Simulation summary

Formula & Symmetry & System & Theory & Remark & Result & lab value \\
\hline
SrMn$_2$As$_2$ & P$\bar{3}$m1, No. 164 & - & r2SCANh & - & calculated band gap E$_g$ 1.1 eV & - \\
MoSi2-type Hf2Cu & I4/mmm & - & r2SCAN, corrected for spin-orbit coupling & - & ΔE$_f$ -0.2 eV/atom & - \\
rock-salt EuTe & - & - & BEEF-vdW & the same as without the splitting, since it is a metal in BEEF-vdW & maximum Gamma-point phonon wavenumber with the LO-TO correction 97.9 1/cm & EuTe (phase not stated): zone-centre LO phonon = 145 cm⁻¹ (1.8 K, resonant Raman scattering) \\
Ho-211 (BaHo$_2$CuO$_5$) & - & - & HSEsol & 4f moments left out & spin moment of copper 0.70 μB & - \\
scheelite SrWO$_4$ & I4$_1$/a, No. 88 & - & HSE06, corrected for spin-orbit coupling & - & calculated direct band gap 6.13 eV & - \\
Zr$_2$InC MAX phase & - & - & vdW-DF2 & - & elastic tensor component C$_{33}$ 187 GPa; elastic tensor component C$_{44}$ 60.7 GPa; elastic tensor component C$_{66}$ 81.3 GPa & - \\
magnesite (MgCO$_3$) & - & - & HSE06+D3 & - & ion-clamped dielectric constant 2.63 & - \\
L21 Ni$_2$MnSn & - & geometry optimized with r2SCAN & RPA & from α-Mn and white Sn & ΔE$_f$ -0.3 eV/atom & formation enthalpy = -118.8 kJ/mol (298 K, direct reaction calorimetry) \\
alpha-CaSiN$_2$ & - & - & r2SCAN+D4 & - & V/N 12 Å³ per atom & volume = 12.11 Å³/atom (150 K, diffraction) \\
RbBiGeS$_4$ & P2$_1$/c, No. 14 & - & LDA & - & V/N 25 Å³ per atom & volume = 27.41 Å³/atom (153 K, diffraction) \\
Ag2MoO4 & Fd-3m & - & RPBE & - & cell parameter a 9.638 Å & a = 9.279 Å (cubic) \\
wurtzite CdSe & - & - & BLYP & of the electrons alone, at long wavelengths & refraction index 2.94; optical birefringence 1.99e-05 & refractive index = 2.45, size of the birefringence = 0.0195 (single crystal, at 2600 nm) \\
vacancy-ordered double perovskite Cs$_2$TeBr$_6$ & - & - & PBE0 & - & cell parameter a 11.212 Å & a = 10.888 Å (diffraction) \\
CsCl-type CsI & Pm$\bar{3}$m, No. 221 & - & PBEsol & - & maximum Gamma-point phonon wavenumber with the LO-TO correction 86.7 1/cm; wavenumber of the LO mode at the zone centre 86.7 1/cm & zone-centre LO phonon = 85 cm⁻¹ (CsCl type, infrared reflectivity oscillator fit) \\
MgCu2-type ScAl$_2$ & - & - & PBEsol & - & V/N 18 Å³ per atom & - \\
ReB$_4$ & P6$_3$/mmc, No. 194 & - & RPBE & - & V/N 8 Å³ per atom & - \\